First-principles data

When Ti2VPtN (space group P4/mmm) (-1.5% biaxial strain in the (110) plane) is calculated with OFR2, the density of states within about 0.2 eV of the Fermi level is 0.589 states/eV per atom, the energy relative to the unstrained cell is 8.728 meV/atom and the mean in-plane stress, positive in tension is -7.247 GPa.

When Mg2Ti4CN (space group P-3m1) is calculated with SCAN, the density of states within about 0.2 eV of the Fermi level is 0.622 states/eV per atom.

When SrCuMnGe2 (space group I-4m2) (+3% uniaxial strain along [001]) is calculated with HSEsol, the density of states within about 0.2 eV of the Fermi level is 0.226 states/eV per atom, the spin polarisation near the Fermi level is 24.73 % and the largest spin moment on one atom is 4.212 μB.

When LaCuSe (space group P4/nmm) is calculated with DFT (PBEsol), the density of states within about 0.2 eV of the Fermi level is 0.156 states/eV per atom.

We ran rev-vdW-DF2 on ScGe2 (space group Cmcm) (-1.6% biaxial strain in the (001) plane) and found that its density of states within about 0.2 eV of the Fermi level is 0.388 states/eV per atom.

When Lu4InGaN2 (space group P-6m2) is calculated with r2SCAN meta-GGA, the density of states within about 0.2 eV of the Fermi level is 0.438 states/eV per atom, the shear modulus (Hill average) is 68.51 GPa, the Young's modulus (Hill average) is 169.0 GPa, the elastic constant C11 is 190.9 GPa, the elastic constant C12 is 57.51 GPa and the elastic constant C13 is 64.21 GPa.

We ran r2SCAN meta-GGA on Sc4CAs2 (space group I4/mmm) and found that its density of states within about 0.2 eV of the Fermi level is 0.816 states/eV per atom, its shear modulus (Hill average) is 56.47 GPa, its Young's modulus (Hill average) is 141.9 GPa, its elastic constant C11 is 207.2 GPa, its elastic constant C12 is 19.55 GPa and its elastic constant C13 is 50.82 GPa.

When tetrataenite (FeNi) (+2.4% uniaxial strain along [001], other dimensions held) is calculated with PBEsol+SOC, the density of states within about 0.2 eV of the Fermi level is 0.657 states/eV per atom, the largest spin moment on one atom is 2.586 μB and the largest orbital moment on one atom, in size is 0.053 μB. Experimentally, unstrained FeNi (alloy, Fm-3m) has an ordered moment of 2.6 μB (for Fe, neutron diffuse scattering).

When FrHgCu2S2 (space group C2/m) (on the lattice of FrAuCu2S2) is calculated with BEEF-vdW, the density of states within about 0.2 eV of the Fermi level is 0.577 states/eV per atom.

When Mo2IrO6 (space group P-3m1) is calculated with r2SCAN+SOC (remark: not the ground state), the density of states within about 0.2 eV of the Fermi level is 0.179 states/eV per atom, the largest spin moment on one atom is 1.781 μB and the largest orbital moment on one atom, in size is 0.058 μB.

We ran DFT (PBEsol) on Sr2Ni2As2N (space group C2/m) and found that its density of states within about 0.2 eV of the Fermi level is 0.592 states/eV per atom, its shear modulus (Hill average) is 34.60 GPa, its Young's modulus (Hill average) is 88.83 GPa, its Poisson's ratio (Hill average) is 0.283, its longitudinal speed of sound in a polycrystal is 4.393 km/s and its transverse speed of sound in a polycrystal is 2.414 km/s.

When Ti4WCu3 (space group P4/mmm) is calculated with r2SCAN meta-GGA, the density of states within about 0.2 eV of the Fermi level is 0.770 states/eV per atom, the spin polarisation near the Fermi level is 2.28 % and the largest spin moment on one atom is 0.771 μB.

We ran vdW-DF3-opt1 on RuZn7 (space group Fm-3m) (+2% uniaxial strain along [001]) and found that its density of states within about 0.2 eV of the Fermi level is 0.490 states/eV per atom.

We ran DFT-LDA on V2RhCo (space group P4/mmm) and found that its density of states within about 0.2 eV of the Fermi level is 1.169 states/eV per atom and its mean Fermi velocity is 3.137 10⁵ m/s.

When La2BiO2 (space group I4/mmm) is calculated with v2-sregTM, the density of states within about 0.2 eV of the Fermi level is 0.161 states/eV per atom.

We ran DFT-LDA on Hf6ZnBi2 (space group P-62m) and found that its density of states within about 0.2 eV of the Fermi level is 0.417 states/eV per atom.

We ran DFT-LDA on Sn2PbSi5 (space group Cmm2) and found that its density of states within about 0.2 eV of the Fermi level is 0.048 states/eV per atom.

When NbMo (space group Imm2) is calculated with AM05, the density of states within about 0.2 eV of the Fermi level is 0.633 states/eV per atom.

When Sc2MnAgC (space group P4/mmm) is calculated with PBEsol+SOC (remark: not the ground state), the density of states within about 0.2 eV of the Fermi level is 0.942 states/eV per atom, the largest spin moment on one atom is 1.576 μB and the largest orbital moment on one atom, in size is 0.022 μB.

We ran r2SCAN meta-GGA on TiNbPtSi3 (space group Amm2) and found that its density of states within about 0.2 eV of the Fermi level is 0.411 states/eV per atom.

When WMo5N3 (space group P3m1) is calculated with vdW-DF-C09, the density of states within about 0.2 eV of the Fermi level is 0.552 states/eV per atom.

When Ca2AgHgAs2 (space group P-6m2) (on the lattice of Ca2AgAuAs2) is calculated with HSE06 hybrid DFT, the density of states within about 0.2 eV of the Fermi level is 0.363 states/eV per atom.

When SrAuAs (space group P-6m2) (at 1.5 GPa) is calculated with r2SCAN+D4, the density of states within about 0.2 eV of the Fermi level is 0.054 states/eV per atom.

When NbMn3Te4 (space group P-43m) is calculated with DFT (PBEsol) (remark: doubtful), the density of states within about 0.2 eV of the Fermi level is 0.809 states/eV per atom.